Experimentally, BaRuO3 (R-3m) has a volume of 13.78 Å³/atom (diffraction). When cubic BaRuO3 is calculated with MS-B86bl, the volume is 13.2 Å³/atom. Experimentally, AgGaP2Se6 (P-31c) has a volume of 23.44 Å³/atom (diffraction). When AgGaP2Se6 (P-31c) is calculated with HSE06+D3, the volume is 24.0 Å³/atom. When Pt3SeS3Te2 (P3m1) (P3m1 ordering, 0% unlike pairs) is calculated with rev-vdW-DF2, the volume is 20.5 Å³/atom. As measured, LaPd3 (Pm-3m) has a volume of 18.85 Å³/atom (diffraction). We ran r2SCAN on LaPd3 (P6_3/mmc) and found that its volume is 18.7 Å³/atom. When Y8Te3Se (Amm2) is calculated with PBEsol, the volume is 25.5 Å³/atom. In the lab, TaIrSi (Pnma) shows a volume of 14.64 Å³/atom (diffraction). We ran HSE12s on TaIrSi (Pnma) and found that its volume is 14.5 Å³/atom. We ran GFN1-xTB (tight binding) on AlB4NP4 (R3m) and found that its volume is 12.5 Å³/atom. When TaWS5 (C2/c) (at a pressure of 1.5 GPa) is calculated with r2SCAN, the volume is 21.1 Å³/atom. As measured, C10H12N2O8S2 (P-1) at ambient pressure has a volume of 10.53 Å³/atom (diffraction). We ran r2SCAN+D3(BJ) on C10H12N2O8S2 (P-1) (at a pressure of 1.5 GPa) and found that its volume is 9.4 Å³/atom. When ordered Sc0.75In0.25N (Pm-3m) (under biaxial strain of +2% in the (001) plane) is calculated with LDA, the volume is 11.6 Å³/atom. We ran r2SCAN on Sr2ZnN2O8 (C2/m) and found that its volume is 13.1 Å³/atom. As measured, unstrained MgF2 (P42/mnm) has a volume of 10.73 Å³/atom (diffraction). We ran r2SCAN on rutile MgF2 (under biaxial strain of -2% in the (001) plane) and found that its volume is 10.4 Å³/atom. When TaAsP (P2/c) (+1.6% strain applied along the [010] axis) is calculated with r2SCAN, the volume is 17.2 Å³/atom. Experiment gives unstrained ZnTe (P63mc) a volume of 27.59 Å³/atom (diffraction). When wurtzite ZnTe (P63mc) (-2% uniaxial strain along [11-20]) is calculated with PBEsol, the volume is 27.5 Å³/atom. When NiSiP2 (P-4m2) (+1% biaxial strain in the (001) plane) is calculated with LDA, the volume is 16.3 Å³/atom. We ran SevenNet-l3i5 (machine-learned potential) on Sc3N (R-3c) and found that its volume is 18.1 Å³/atom. Experimentally, YbTaO4 (P2/c) has a volume of 11.96 Å³/atom (diffraction). When YbTaO4 (I4_1/amd) is calculated with HSE06, the volume is 14.0 Å³/atom. We ran SevenNet-0 (machine-learned potential) on PbSnZnSe3 (Imm2) and found that its volume is 25.7 Å³/atom. When Y3AsO6 (R-3) is calculated with PBEsol, the volume is 14.1 Å³/atom. When TaTi2W3Al2 (C2) is calculated with EAM (force field), the volume is 17.4 Å³/atom. In the lab, CaAuBi (F-43m) shows a volume of 26.80 Å³/atom (diffraction). We ran BEEF-vdW on CaAuBi (P6_3/mmc) and found that its volume is 29.0 Å³/atom. When Cr3Fe5 (Cmmm) (under biaxial strain of -2% in the (001) plane) is calculated with MEAM (force field), the volume is 11.8 Å³/atom. When YPd2Ge2 (I4/mmm) is calculated with LDA, the volume is 17.3 Å³/atom. When HfFe4Al8 (I4/mmm) (at a pressure of 5 GPa) is calculated with r2SCAN, the volume is 13.5 Å³/atom. Experimentally, unstrained ZrCo2 (Fd-3m) has a volume of 13.89 Å³/atom (diffraction). When C15 ZrCo2 (Fd-3m) (+0.5% biaxial strain in the (001) plane) is calculated with MACE-MPA-0 (machine-learned potential), the volume is 13.9 Å³/atom. Experimentally, C20H8S2 (P21/c) has a volume of 10.75 Å³/atom (173 K, diffraction). When C20H8S2 (P2_1/c) is calculated with r2SCAN+D3(BJ)-ATM, the volume is 10.6 Å³/atom. We ran OFR2 on Mn2Cu9Sb (P4/mmm) (at a pressure of 3 GPa) and found that its volume is 12.5 Å³/atom. When Rh5PtNi4 (P3m1) (-2.4% strain applied along the [0001] axis) is calculated with r2SCAN (remark: doubtful), the volume is 12.8 Å³/atom. When LaZn3Al (I4mm) is calculated with PBEsol, the volume is 19.2 Å³/atom. When Tl2CdGeO4 (I-4) is calculated with MACE-MPA-0 (machine-learned potential), the volume is 18.6 Å³/atom. When Ga2CrTeO8 (Cmmm) (under biaxial strain of -1.2% in the (001) plane) is calculated with PBEsol, the volume is 10.1 Å³/atom. We ran r2SCAN on CoNi5Si6 (Pmm2) and found that its volume is 11.2 Å³/atom.